DFT results

Formula  Space group  System  Functional  Remark  Result  expt.
RbIO3  Pmn2_1, #31  lattice parameters set to CsIO3 values  HLE17  -  theoretical smallest direct gap 3.253 eV  unstrained RbIO3 (R3m): band gap = 4.0 eV (powder)
SrCu2O2  I41/amd  -  sX-LDA  -  theoretical smallest direct gap 3.535 eV  band gap = 3.3 eV (tetragonal, direct)
hexagonal La2O3  P-3m1  -1.5% uniaxial strain along [11-20]  DD-RSH-CAM  -  theoretical smallest direct gap 6.634 eV  La2O3 (C-form, Ia-3): optical gap = 5.6 eV (film, onset of strong absorption, UV absorption edge)
CsNaSeF6  P312  +2% biaxial strain in the (0001) plane  HSE  -  theoretical smallest direct gap 5.808 eV  -
wurtzite MgSe  -  +1.5% biaxial strain parallel to (11-20)  M06-2X  -  theoretical smallest direct gap 5.664 eV  unstrained MgSe (zinc blende, F-43m): band gap = 4.05 eV (300 K)
cesium aluminum sulfide CsAlS2  C2/c, #15  -  DD-r²SCANH+SOC  -  theoretical smallest direct gap 5.903 eV  -
NiAs-type BaO  P63/mmc  -1.2% uniaxial strain along [1-100]  B3LYP  -  theoretical smallest direct gap 4.259 eV; energy relative to the unstrained cell 0.749 meV/atom; uniaxial stress, positive in tension -0.940 GPa  unstrained BaO (NaCl type, Fm-3m): smallest direct gap = 3.98 eV (single crystal, 2 K, direct gap at X point)
lead oxide PbO  Imm2, #44  +1.6% biaxial strain parallel to (001)  HSE  -  theoretical smallest direct gap 2.414 eV  unstrained PbO (P4/nmm): smallest direct gap = 2.84 eV (300 K, optical absorption)
GaAl2Sb3  I-4m2  -  GGA-PBEsol  -  theoretical smallest direct gap 0.691 eV  -
calcium magnesium phosphide CaMg2P2  P-3m1, #164  ε_[0001] = -3.6%, uniaxial  HSE  -  theoretical smallest direct gap 3.133 eV  -
ZnAl2O4 spinel  Fd-3m  -1.5% uniaxial strain along [110]  TPSSh  -  theoretical smallest direct gap 5.187 eV  -
BaZnOTe  Cmcm, #63  -  HSE  -  theoretical smallest direct gap 2.540 eV  -
InGaO3  R3c  +1.5% biaxial strain in the (0001) plane  AM05  -  theoretical smallest direct gap 1.710 eV  unstrained InGaO3 (β-Ga2O3 type, C2/m): band gap = 3.3 eV (approximate)
wurtzite InP  -  +1.5% [1-100] uniaxial strain, lateral dimensions fixed  PBEsol+D3  -  theoretical smallest direct gap 0.633 eV  InP (P63mc): band gap = 1.42 eV (nanostructure, 300 K, photoluminescence)
chalcopyrite MgSiP2  -  ε_[110] = -1%, uniaxial  AM05  -  theoretical smallest direct gap 1.283 eV  unstrained MgSiP2 (chalcopyrite, I-42d): band gap = 2.03 eV (298 K, pseudodirect, E perpendicular to c, photoconductivity)
ordered In0.25Al0.75P  Pmm2, #25  -  HISS  -  theoretical smallest direct gap 2.495 eV  -
Cs2Na3LiBiAs  Pm, #6  -  r²SCANh  -  theoretical smallest direct gap 0.877 eV  -
CsPdO6Br  P312, #149  -  HSE  -  theoretical smallest direct gap 3.313 eV  -
MgZn3O4  I-42m  +0.5% uniaxial strain along [100]  evGW@r²SCAN  -  theoretical smallest direct gap 4.147 eV  MgZn3O4 (alloy, P63mc): band gap = 3.83 eV (film, optical absorption)
gallium aluminum arsenide GaAl2As3  Imm2, #44  -  B3PW91  -  theoretical smallest direct gap 2.571 eV  -
Cs2MgGeTe4  I-42m  -  GGA-PBEsol  -  theoretical smallest direct gap 1.088 eV  -
scandium aluminum nitride ScAl2N3  P-6m2, #187  +1.5% [1-100] uniaxial strain, lateral dimensions fixed  HSE  -  theoretical smallest direct gap 3.617 eV; energy relative to the unstrained cell 2.292 meV/atom; uniaxial stress, positive in tension 4.290 GPa  -
CaSb2SnO6  R3  -  r²SCAN  doubtful  theoretical smallest direct gap 3.905 eV  -
zinc-blende CdS  -  ε_[001] = +1%, uniaxial  HSE  -  theoretical smallest direct gap 1.880 eV  unstrained CdS (sphalerite, F-43m): band gap = 2.4 eV